## Cd3MgTe4 (space group Cm, no. 8), +1.2% (010) biaxial strain
PBE+D3(BJ) results
calculated smallest direct gap: 1.045 eV

## Mg2SiO4 (magnesium orthosilicate) (space group Pbam, no. 55)
PBEsol results
ΔH_f: -2.81 eV/atom
experimental value: Mg2SiO4 (Pnma): formation enthalpy = -520.53 kcal/mol (298 K)

## ZrHf3O8 (space group P-4m2, no. 115), (001) in-plane biaxial strain of +2.4%, no out-of-plane cell relaxation
PBE results
E_strain: 21.85 meV atom⁻¹
mean in-plane stress (negative in compression): 12.67 GPa

## CdCa2Ge (space group Fmmm, no. 69)
LAK results
near-Fermi-level density of states (DOS, window half-width ≈ 0.2 eV): 0.299 states/eV per atom

## L21 InCo2Fe, -2% [111] uniaxial strain
PBEsol results
avg. Fermi velocity v_F: 5.673 10⁵ m/s
maximum local spin moment: 2.784 μB
E_strain: 4.474 meV atom⁻¹
uniaxial stress σ (positive in tension): -5.725 GPa

## rhombohedral BiFeO3 (space group R3c)
PBE+U results
calculated smallest direct gap: 2.245 eV

## HgMgO2 (space group Amm2, no. 38)
MACE-MPA-0 (machine-learned potential) results
lowest Γ-point phonon frequency excluding acoustic modes (imaginary reported as negative): 42.31 cm-1

## CO2 (carbon dioxide) (space group P6422, no. 181)
PBE results
average volume per atom: 8.2 Å3/atom
experimental value: CO2 (Pa-3): volume = 14.82 Å³/atom (150 K, diffraction)

## Li3KGeO4 (space group P-1, no. 2)
PBEsol results
longest Ge–neighbour distance in the first coordination sphere: 1.847 Å

## In (indium) (space group R-3m, no. 166)
PBE results
remark: doubtful
near-Fermi-level density of states (DOS, window half-width ≈ 0.4 eV): 0.422 states/eV per atom

## B3P2N (space group Cmc21, no. 36)
GLLB-SC results
reciprocal of the direction-averaged inverse hole effective mass: 0.368 m_e

## LiNbO3 (LN) (space group P4mm, no. 99), [001], [110] shear strain component = +3.38%
MACE-MPA-0 (machine-learned potential) results
remark: without LO-TO splitting
maximum zone-center phonon frequency (no LO-TO splitting): 740 cm-1
experimental value: unstrained LiNbO3 (R-3): highest zone-centre phonon = 738 cm⁻¹ (powder, Raman scattering)

## Ba2CaWO6 (space group I4/m), +1.2% biaxial strain in the (110) plane
HSE06@PBE results
calculated smallest direct gap: 4.737 eV
experimental value: unstrained Ba2CaWO6 (I4/m): band gap = 3.6 eV (powder, diffuse reflectance)

## AlCuAgPt (space group Pmmm, no. 47)
SCAN results
remark: doubtful: it includes the strain energy of another functional's geometry
ΔH_f: -0.46 eV/atom

## epsilon-Sn2Au, +0.75% (001) biaxial strain
PBE results
near-Fermi-level density of states (DOS, window half-width ≈ 0.4 eV): 0.394 states/eV per atom
E_strain: 0.862 meV atom⁻¹
mean in-plane stress (negative in compression): 0.768 GPa

## Ga5Sb2As3 (space group I-4m2, no. 119)
PBE results
average volume per atom: 26.7 Å3/atom

## Ge2C (space group Imm2, no. 44)
r2SCAN results
density: 5.797 g/cc
⟨d_NN⟩: 2.065 Å
cell parameter a: 3.468 Å
lattice constant b: 10.48 Å
unit-cell parameter c: 4.957 Å
mean C-site bond distance (CN = 4): 2.042 Å

## InBP2 (space group R3m, no. 160), -1.2% (0001) biaxial strain
PBEsol results
average volume per atom: 17.6 Å3/atom

## SnSi3CGe3 (space group Cm, no. 8), +0.5% (100) biaxial strain
PET-OMat-S (machine-learned potential) results
E_strain: 0.591 meV atom⁻¹
mean in-plane stress (negative in compression): 0.928 GPa

## pretulite (scandium orthophosphate), -1% (001) biaxial strain
MACE-MPA-0 (machine-learned potential) results
E_strain: 1.374 meV atom⁻¹
mean in-plane stress (negative in compression): -2.060 GPa

## Mo3WSe4Te4 (space group Pm, no. 6), +0.75% (001) biaxial strain
rev-vdW-DF2 results
longest W–neighbour distance in the first coordination sphere: 2.734 Å
relative change in the (001) interplanar spacing: -0.385 %

## CdPbSeTe (space group P3m1)
LDA results
remark: doubtful
CBM effective mass: 0.34 m_e

## γ-silicon nitride (space group Fd-3m, no. 227)
PBE results
average volume per atom: 8.5 Å3/atom
experimental value: Si3N4 (P63/m): volume = 10.39 Å³/atom (150 K, diffraction)

## ZrSiC2 (space group P63mc)
PW91 results
reciprocal of the direction-averaged inverse hole effective mass: 0.242 m_e